Calculated properties

* Hg2 Pb1 Se5 Zn2 (R3m, rhombohedral): PBEsol calculated band gap 0.00 eV
* Co1 Ru4 V5 (P4/mmm, tetragonal), -2.25% (001) biaxial strain: PBEsol net magnetic moment μ 0.22 μB/atom
* As1 Se1 U1 (P4/nmm, tetragonal): PBEsol net magnetic moment μ 0.75 μB/atom [experiment: saturation moment per atom = 0.43 μB (4.2 K, spontaneous moment from easy-axis magnetisation)]
* Pb2CdSn3S6 (C2/m), -1% uniaxial strain along [100]: PET-OMAD-S (machine-learned potential) strain-induced change in total energy 0.563 meV per atom, uniaxial stress σ (positive in tension) -0.744 GPa
* C14H10N4O4 (P-1, triclinic), 0.5 GPa: r2SCAN+D3(BJ) average volume per atom 9.7 Å³/atom [experiment: C14H10N4O4 (P-1) at ambient pressure: volume = 10.53 Å³/atom (298 K, diffraction)]
* Al1 As4 B2 Ga1 (Imm2, orthorhombic): r2SCAN E_form -0.08 eV atom⁻¹
* Mn6CAs2 (P-31m), at 10 GPa: HSE03 calculated band gap 0.00 eV
* Co1 Ge1 Ni3 Ta1 (P3m1, trigonal): PBEsol ρ 11.31 g cm⁻³, mean NN distance 2.401 Å, cell length a 4.027 Å, lattice parameter c 5.110 Å, ⟨d⟩ from the Ta site to its 11 NNs 2.616 Å
* COTe (R3m), at 2 GPa: r2SCAN+D3(BJ) average volume per atom 22.8 Å³/atom
* Ba2 N2 Os1 (I4/mmm, tetragonal): r2SCAN stiffness matrix element C13 40.56 GPa, stiffness matrix element C33 129.9 GPa, stiffness matrix element C44 16.89 GPa, polycrystalline Poisson's ratio ν (Hill average) 0.315, polycrystalline longitudinal sound velocity 3.733 km/s, aggregate shear-wave velocity V_S 1.941 km/s
* S2 Sn1, 2D slab: PBEsol E_vac − E_VBM 6.75 eV
* Fe1 Mn1 Ni3 (Imm2, orthorhombic): PET-OMat-S (machine-learned potential) (remark: without LO-TO splitting) highest Γ-point phonon frequency 264 cm⁻¹
* Cr1 Se4 Te2 W2 (P3m1, trigonal), 2 GPa: evGW0@r2SCAN calculated band gap 0.70 eV
* Au1 La2 Li1 O2 Te2 (P-4m2, tetragonal): PBEsol calculated band gap 1.29 eV
* Al1 Co2 Zr1 (Fm-3m, cubic), constrained to the ZrCo2Ga lattice: r2SCAN stiffness matrix element C12 117.8 GPa, stiffness matrix element C44 101.7 GPa, highest spin magnetic moment among all atomic sites 0.791 Bohr magnetons, polycrystalline Poisson's ratio ν (Hill average) 0.270, polycrystalline longitudinal sound velocity 6.474 km/s, aggregate shear-wave velocity V_S 3.632 km/s
* GdSb2O4Cl (P4/mmm): MACE-MPA-0 (machine-learned potential) E_form -2.15 eV atom⁻¹